{"compound": "cubic GaNa₃F₆", "space_group": "No. 225", "method": "WC", "mean electron mass [m_e]": 0.56}
{"compound": "cubic Cu₈O₂SeS", "space_group": "No. 216", "system": "-2% (001) biaxial strain", "method": "rev-vdW-DF2", "mean electron mass [m_e]": 0.19}
{"compound": "tetragonal Cd₃S₂Se", "space_group": "No. 119", "method": "DFT-PBEsol", "elastic constant C33 [GPa]": 70.14, "elastic constant C44 [GPa]": 24.28, "Poisson's ratio (Hill average)": 0.370, "longitudinal speed of sound in a polycrystal [km/s]": 3.963, "transverse speed of sound in a polycrystal [km/s]": 1.803, "elastic Debye temperature [K]": 204.4}
{"compound": "Ga4TeSeS2", "space_group": "P3m1", "system": "-3.6% biaxial strain in the (0001) plane, other dimensions held", "method": "PBE+D3(BJ)", "lowest optical phonon at the zone centre (negative if imaginary) [cm⁻¹]": 26.28}
{"compound": "AgGaSn", "space_group": "I4mm", "system": "+2% biaxial strain in the (001) plane, other dimensions held", "method": "MACE-MPA-0 (machine-learned potential)", "energy relative to the unstrained cell [meV/atom]": 5.746, "mean in-plane stress, positive in tension [GPa]": 2.034}
{"compound": "SrEuTi2O6", "space_group": "Fm-3m", "system": "at 12 GPa", "method": "DFT-PBEsol", "density of states at the Fermi level [states/eV per atom]": 0.400, "spin polarisation near the Fermi level [%]": 64.21, "largest spin moment on one atom [μB]": 6.457}
{"compound": "Au7Cu3", "space_group": "C2", "method": "DFT-r2SCAN", "remark": "doubtful: it includes the strain energy of another functional's geometry", "energy of formation [eV/atom]": 0.0}
{"compound": "monoclinic Sn₈Pb₂Se₅Te₅", "space_group": "No. 8", "system": "-0.8% (001) biaxial strain", "method": "DFT-HSE06", "calculated band gap [eV]": 0.2}
{"compound": "cubic LaSrRbTeO₆", "space_group": "No. 216", "system": "-1.6% (111) biaxial strain", "method": "HSE06@PBE", "remark": "doubtful: the cells may differ in a second way, such as a distortion that only some of them made, so their differences needn't come from the stated change", "calculated smallest direct gap [eV]": 4.812}
{"compound": "Fe3Co2Ni", "space_group": "P-3m1", "method": "DFT-PBEsol", "net moment [μB/atom]": 2.0}
{"compound": "rock-salt YP", "space_group": "Fm-3m", "method": "DFT-PBE", "volume [Å³/atom]": 23, "experimental value": "volume = 22.57 Å³/atom (diffraction)"}
{"compound": "monoclinic AlGa₃P₃As", "space_group": "No. 8", "method": "DFT-PBE", "hole mass (harmonic mean over directions) [m_e]": 0.207}
{"compound": "InS", "system": "sheet", "method": "PBE+D3(BJ)+SOC", "mean electron mass [m_e]": 0.25}
{"compound": "tetragonal TaYS₄", "space_group": "No. 115", "method": "MACE-MPA-0 (machine-learned potential)", "volume [Å³/atom]": 21}
{"compound": "orthorhombic Si₃Ge₂Sn", "space_group": "No. 44", "system": "-0.5% (001) biaxial strain", "method": "GFN1-xTB (tight binding)", "energy relative to the unstrained cell [meV/atom]": 0.398, "mean in-plane stress, positive in tension [GPa]": -0.535}
{"compound": "orthorhombic Sn₂SiGe₃", "space_group": "No. 44", "method": "rSCAN", "density of states within about 0.2 eV of the Fermi level [states/eV per atom]": 0.026}
{"compound": "trigonal ordered Si₀.₅Ge₀.₅", "space_group": "No. 156", "system": "at 2 gigapascals", "method": "DFT-PBEsol", "lowest optical phonon at the zone centre (negative if imaginary) [cm⁻¹]": 52.04}
{"compound": "tetragonal Ni₂YSi₂", "space_group": "No. 139", "system": "[001] axis strained uniaxially by -1%", "method": "PET-OMat-S (machine-learned potential)", "energy relative to the unstrained cell [meV/atom]": 0.772, "uniaxial stress, positive in tension [GPa]": -1.654}
{"compound": "LiMnPO4", "space_group": "Pnma", "system": "+1.5% uniaxial strain along [001]", "method": "DFT-r2SCAN", "remark": "not the ground state", "net moment [μB/atom]": 0.7}
{"compound": "tetragonal NbBiSr₂O₆", "space_group": "No. 123", "method": "DFT (LDA)", "remark": "doubtful: it includes the strain energy of another functional's geometry", "energy of formation [eV/atom]": -2.6}
{"compound": "trigonal SnZnS₃", "space_group": "No. 156", "system": "initial symmetry P3m1", "method": "PET-OMat-S+D3(BJ) (machine-learned potential)", "elastic constant C44 [GPa]": 6.12}
{"compound": "Pt6SiGe2", "space_group": "P-6", "method": "PET-OMat-S (machine-learned potential)", "bulk modulus [GPa]": 179}
{"compound": "tetragonal Ti₂VHfO₈", "space_group": "No. 89", "method": "MACE-MPA-0 (machine-learned potential)", "lowest optical phonon at the zone centre (negative if imaginary) [cm⁻¹]": -157.8}
{"compound": "ZrO2", "space_group": "P42/nmc", "method": "BLYP", "mean electron mass [m_e]": 0.84}